{"compound": "GaInPSb", "space_group": "R3m, No. 160", "system": "-1.6% uniaxial strain along [0001]", "method": "PET-OMat-S (machine-learned potential)", "atomic volume [Å3/atom]": 28.3}
{"compound": "rhombohedral germanium(II) telluride", "system": "+0.75% biaxial strain in the (0001) plane", "expt.": "unstrained GeTe (Fm-3m): volume = 27.27 Å³/atom (diffraction)", "method": "PET-OMAD-S (machine-learned potential)", "atomic volume [Å3/atom]": 26.2}
{"compound": "Hf2GeO6", "space_group": "Immm, No. 71", "method": "DFT-PBEsol", "atomic volume [Å3/atom]": 10.1}
{"compound": "AlB2-type tantalum diboride", "expt.": "volume = 8.90 Å³/atom (diffraction)", "method": "DFT-PBEsol", "atomic volume [Å3/atom]": 9.1}
{"compound": "cubic perovskite strontium titanium trioxide", "system": "+3% uniaxial strain along [001]", "expt.": "unstrained SrTiO3 (Pm-3m): volume = 11.91 Å³/atom (diffraction)", "method": "DFT-PBEsol", "atomic volume [Å3/atom]": 11.9}
{"compound": "silicon(IV) oxide", "space_group": "P6222, No. 180", "system": "+3% biaxial strain in the (0001) plane", "expt.": "unstrained SiO2 (P6222): volume = 13.23 Å³/atom (diffraction)", "method": "MACE-MPA-0+D3(BJ) (machine-learned potential)", "atomic volume [Å3/atom]": 14.1}
{"compound": "Pt4GeSi3", "space_group": "Pm, No. 6", "system": "-1% biaxial strain in the (001) plane", "method": "DFT-PBE", "atomic volume [Å3/atom]": 15.6}
{"compound": "FeB-type titanium monosilicide", "system": "+3% biaxial strain in the (100) plane", "method": "DFT-PBEsol", "atomic volume [Å3/atom]": 15.0}
{"compound": "L12 AuAg3", "space_group": "Pm-3m", "method": "DFT (LDA)", "atomic volume [Å3/atom]": 16.2}
{"compound": "K3ClI2", "space_group": "P-3m1, No. 164", "method": "DFT-PBEsol", "atomic volume [Å3/atom]": 38.4}
{"compound": "ZrTi2HfO8", "space_group": "Pmmm, No. 47", "method": "DFT-PBEsol", "atomic volume [Å3/atom]": 11.5}
{"compound": "Sn4AuIn4Ag", "space_group": "C2, No. 5", "method": "DFT-PBEsol", "atomic volume [Å3/atom]": 24.5}